Simulation summary

1. In<sub>5</sub>LiRh<sub>4</sub> [No. 12]: r2SCAN+rVV10 volume per atom 16.4 Å³/atom
2. shandite-type Co<sub>3</sub>InS<sub>2</sub>Sn: DFT (r2SCAN) volume per atom 15.4 Å³/atom
3. MgO<sub>6</sub>Ta<sub>2</sub> [No. 60]: DFT (r2SCAN) volume per atom 11.6 Å³/atom [experiment: MgO6Ta2 (P42/mnm): volume = 11.38 Å³/atom (diffraction)]
4. BaN<sub>2</sub>Sn [No. 166]: r2SCAN+rVV10 volume per atom 15.8 Å³/atom
5. CdSSeZn [No. 160]: DFT (r2SCAN) volume per atom 23.9 Å³/atom
6. Ca<sub>5</sub>O<sub>12</sub>SrW<sub>2</sub> [No. 146]: hybrid DFT (HSE06) volume per atom 13.5 Å³/atom
7. CdI<sub>4</sub>InNa [No. 62]: DFT (r2SCAN) volume per atom 37.3 Å³/atom
8. Al<sub>14</sub>Ga<sub>8</sub>Li<sub>7</sub>Mg<sub>3</sub>N<sub>31</sub>Sr<sub>8</sub> [No. 1]: DFT (r2SCAN) volume per atom 12.0 Å³/atom
9. AlAsBeS<sub>4</sub>Zn<sub>3</sub> [No. 4]: DFT (r2SCAN) volume per atom 19.1 Å³/atom
10. GeMoSc [No. 62]: DFT (r2SCAN) volume per atom 17.5 Å³/atom
11. KNaSi4O9 [P-1]: DFT (r2SCAN) volume per atom 14.8 Å³/atom
12. NbTe<sub>4</sub> [No. 124]: r2SCAN+rVV10 volume per atom 29.6 Å³/atom [experiment: volume = 27.67 Å³/atom (diffraction)]
13. Cl<sub>4</sub>Pb [No. 15]: r2SCAN+rVV10 volume per atom 29.5 Å³/atom [experiment: volume = 30.40 Å³/atom (150 K, diffraction)]
14. Al<sub>2</sub>O<sub>7</sub>Pb<sub>4</sub> [No. 147]: vdW-DF-cx volume per atom 17.3 Å³/atom
15. GaAlO3 [Pnma]: r2SCAN+rVV10 volume per atom 9.9 Å³/atom
16. HgMn<sub>6</sub>O<sub>13</sub> [No. 2]: r2SCAN+U volume per atom 12.3 Å³/atom